{"formula": "ordered Al0.25Ga0.75P", "sg": "No. 215", "xc": "PET-OMat-S (machine-learned potential)", "lowest zone-center optical phonon frequency (negative if imaginary) [cm^-1]": 99.36}
{"formula": "Ti2CaBaO6", "sg": "No. 123", "xc": "PW91", "formation enthalpy [eV/atom]": -3.3}
{"formula": "BiAsSe2Te", "sg": "No. 160", "case": "with the lattice vectors of BiSbSe2Te", "xc": "PBE+D3(BJ)", "lowest zone-center optical phonon frequency (negative if imaginary) [cm^-1]": 12.63}
{"formula": "h-ScN", "sg": "P63/mmc", "xc": "GGA-PBEsol", "lowest zone-center optical phonon frequency (negative if imaginary) [cm^-1]": 244.2}
{"formula": "β-GaSe", "sg": "P63/mmc", "lab value": "volume 24.24 Å³/atom (diffraction)", "xc": "DFT-LDA", "volume per atom [A^3/atom]": 24}
{"formula": "Zn3Cd2Se4Te", "sg": "No. 44", "case": "(001) biaxial strain, ε∥ = +3%, ε⊥ = 0", "xc": "GGA-PBE", "⟨dNN⟩ [Å]": 2.627, "shortest Cd–neighbor distance in the first coordination shell [Å]": 2.718, "maximum first-shell Cd–neighbour separation r_max [Å]": 2.861}
{"formula": "AlIn2Sb3", "sg": "No. 119", "xc": "PET-OMat-S (machine-learned potential)", "volume per atom [A^3/atom]": 34}
{"formula": "NiPdPtCo", "sg": "No. 47", "xc": "GGA-PBE", "magnetization M [Bohr magnetons per atom]": 0.9}
{"formula": "WS2", "sg": "No. 194", "case": "(0001) biaxial strain, ε∥ = +2%, ε⊥ = 0", "lab value": "unstrained WS2 (3R, R3m): electronic permittivity 6.8 (along c, 77 K, derived from reflectance at 0.83 um, liquid-nitrogen temperature)", "xc": "PBE+D3(BJ)", "lowest zone-center optical phonon frequency (negative if imaginary) [cm^-1]": 26.51, "average electronic part of the relative permittivity": 11.76}
{"formula": "Hf3Ni2Si3", "sg": "Cmcm", "xc": "GGA-PBE", "DOS within ~0.4 eV of EF [states/eV per atom]": 0.478}
{"formula": "VWCN", "sg": "P3m1", "xc": "DFT-LDA", "DOS within ~0.2 eV of EF [states/eV per atom]": 0.214, "average Fermi velocity [10⁵ m/s]": 2.762}
{"formula": "Ag3Ni", "sg": "No. 123", "xc": "EAM (force field)", "remark": "without LO-TO splitting", "highest phonon wavenumber at q = 0 (without LO–TO splitting) [cm^-1]": 207}
{"formula": "Ti2SrBaO6", "sg": "No. 38", "case": "ε_biax = -1.5% in the (001) plane", "xc": "GGA-PBE", "maximum first-shell Ba–neighbour separation r_max [Å]": 3.027, "strain perpendicular to the (001) plane [%]": 5.099}
{"formula": "PtCo2RuSi8", "sg": "No. 123", "xc": "GGA-PBEsol", "volume per atom [A^3/atom]": 14}
{"formula": "Rb4PtPdF12", "sg": "R-3m", "case": "at 6 GPa", "xc": "GGA-PBE", "theoretical Eg [eV]": 1.6}
{"formula": "TiRh", "sg": "P4/mmm", "case": "+2.4% biaxial strain in the (001) plane", "xc": "r2SCAN meta-GGA", "strain perpendicular to the (001) plane [%]": -3.683}
{"formula": "Nb3CN2", "sg": "No. 12", "case": "ε_biax = -1.5% in the (001) plane", "xc": "PET-OMAD-S (machine-learned potential)", "E_strain [meV/atom]": 7.888, "average in-plane stress (tensile positive) [GPa]": -7.961}
{"formula": "ZnSiO3", "sg": "No. 12", "case": "[010] axis strained uniaxially by -0.75%", "xc": "HSE06@PBE", "theoretical Eg [eV]": 4.8}
{"formula": "ZnMgCd3SeTe4", "sg": "No. 21", "xc": "HSE06@PBE", "theoretical minimum direct band gap [eV]": 1.664}
{"formula": "Li2TaNbO6", "sg": "C2", "case": "-1% uniaxial strain along [010]", "xc": "GGA-PBEsol", "theoretical minimum direct band gap [eV]": 3.814}
{"formula": "ordered MgSe0.75S0.25", "sg": "No. 221", "xc": "SevenNet-l3i5+D3(BJ) (machine-learned potential)", "volume per atom [A^3/atom]": 19}
{"formula": "SnZrS4", "sg": "No. 10", "case": "[001] axis strained uniaxially by +2%", "xc": "DFT-LDA", "remark": "without LO-TO splitting", "highest phonon wavenumber at q = 0 (without LO–TO splitting) [cm^-1]": 330}
{"formula": "SiO2", "sg": "No. 33", "case": "[001] axis strained uniaxially by -2.25%", "lab value": "unstrained SiO2 (phase not stated): band gap 9.0 eV (300 K)", "xc": "PBE0", "theoretical Eg [eV]": 8.2}
{"formula": "ordered CdS0.25Se0.75", "sg": "No. 156", "xc": "SCAN", "volume per atom [A^3/atom]": 28}
{"formula": "In4Te2SeS", "sg": "No. 156", "case": "ε_biax = -4.5% in the (0001) plane", "xc": "DFT-LDA", "remark": "doubtful: the gap is so narrow that the bands may be inverted", "average electron effective mass [m0]": 0.07}
{"formula": "AlGaCu2Se4", "sg": "No. 82", "case": "ε = +3% along [100], all other strain components zero", "xc": "GGA-PBE", "harmonic mean of the directional hole effective masses [m0]": 0.180}
{"formula": "CuPt-ordered GaP0.5As0.5", "sg": "No. 160", "case": "[0001] axis strained uniaxially by -1.5%", "xc": "r²SCAN+D3(BJ)", "E_strain [meV/atom]": 2.449, "uniaxial tensile stress (negative in compression) [GPa]": -2.398}
{"formula": "Cu2CaO4", "sg": "No. 88", "case": "ε_biax = -4.5% in the (001) plane", "xc": "DFT-LDA", "theoretical minimum direct band gap [eV]": 0.779}
{"formula": "TlZnGd", "sg": "No. 194", "xc": "GGA-PBEsol", "volume per atom [A^3/atom]": 23}
{"formula": "CaCuS2", "sg": "P4/mmm", "xc": "revPBE", "DOS within ~0.2 eV of EF [states/eV per atom]": 0.272, "average Fermi velocity [10⁵ m/s]": 6.760}
{"formula": "GaScO3", "sg": "No. 155", "case": "(0001) biaxial strain, ε∥ = +2.4%, ε⊥ = 0", "xc": "GGA-PBE", "theoretical minimum direct band gap [eV]": 3.228}
{"formula": "CrSSe", "case": "2D form", "xc": "GGA-PBEsol", "DOS within ~0.2 eV of EF [states/eV per atom]": 0.785, "spin polarization near the Fermi level [%]": 88.13, "maximum spin magnetic moment on a single atom [μ_B]": 2.177}